Calculated properties

At the HSE level, Th2HgP2O2 (P42/nmc) shows a volume of 19.2 Å³ per atom.
At the r²SCAN level, CaNH (Pmmn) shows a volume of 11.6 Å³ per atom.
According to r²SCAN+D3, NaNH2 (Cmcm, No. 63) has a volume of 8.7 Å³ per atom. In the lab, NaNH2 (Fddd) shows a volume of 11.79 Å³/atom (diffraction).
According to r²SCAN+rVV10, Li2ThN2 (P-3m1, No. 164) has a volume of 12.9 Å³ per atom. Experimentally, Li2ThN2 (P-3) has a volume of 13.11 Å³/atom (diffraction).